Simulation summary

When CaMgAg3AuIn2 in R3m, #160 (R3m order with 50% unlike pairs) is calculated with SevenNet-0 (machine-learned potential), the formation energy per atom is -0.30 eV atom⁻¹. We ran PBEsol on FePd7 in Fm-3m, #225 (+2.25% biaxial strain in the (110) plane) and found that its E_strain is 13.93 meV/atom and its mean in-plane stress (negative in compression) is 6.918 GPa. When Rb2SrZn2S4 in C2/m, #12 is calculated with TASK (remark: doubtful), the hole effective mass (harmonic mean over directions) is 1.116 m_e. When Cr3Zn in Cmmm, #65 (on the lattice of Cr3Cu) is calculated with HSE06, the calculated electronic band gap is 0.00 eV. We ran r2SCAN on WCu7 in Fm-3m, #225 (on the lattice of WCo7) and found that its calculated electronic band gap is 0.00 eV. We ran WC on AgLiWO4 in I-4, #82 and found that its formation energy per atom is -1.75 eV atom⁻¹. When HfZr2Hg3 in I4/mmm, #139 is calculated with PBEsol, the average volume per atom is 20.7 A^3/atom. We ran B1WC on YAlGeO5 in Pbam, #55 (+4.5% biaxial strain in the (010) plane) and found that its calculated smallest direct gap is 5.251 eV. We ran r2SCAN on BaYCo2O5 in P4/mmm (no spin) and found that its cell length a is 3.802 Å, its c-axis lattice parameter is 7.362 Å, its crystal density is 6.617 g/cm^3 and its mean nearest-neighbour distance is 2.062 Å. As measured, BaYCo2O5 (P4/mmm) has a = 3.891, c = 7.499 Å (diffraction). When Lu5Ru4In in P4/mmm, #123 is calculated with PBEsol, the c33 is 132.2 GPa, the c44 is 52.53 GPa, the Poisson's ratio (Hill) is 0.299, the polycrystalline longitudinal elastic wave velocity vl is 3.826 km s⁻¹, the transverse wave speed cT in a polycrystalline solid is 2.048 km s⁻¹ and the θD from the mean sound velocity is 255.0 K. When Y2TeO6 in I-42m is calculated with LDA (remark: doubtful), the hole effective mass (harmonic mean over directions) is 1.717 m_e. We ran r2SCAN on V5Se4 in I4/m, #87 (on the lattice of Cr5Se4) and found that its calculated electronic band gap is 0.00 eV. We ran HSE06+D3 on C2As2F12N2Te4 in P21/c (at 1 GPa) and found that its calculated smallest direct gap is 2.161 eV. When Sr2NiPd in P63/mmc, #194 is calculated with MACE-MPA-0 (machine-learned potential), the c44 is 8.17 GPa and the Poisson's ratio (Hill) is 0.301. When epsilon-Ti2N in P42/mnm, #136 (-2.4% biaxial strain in the (100) plane) is calculated with SG4, the average volume per atom is 11.8 A^3/atom. Measurements on unstrained Ti2N (P42/mnm) find a volume of 12.37 Å³/atom (diffraction). We ran r2SCAN on TaMnPtRh in I-4m2 and found that its magnetic moment is 0.00 μB/atom.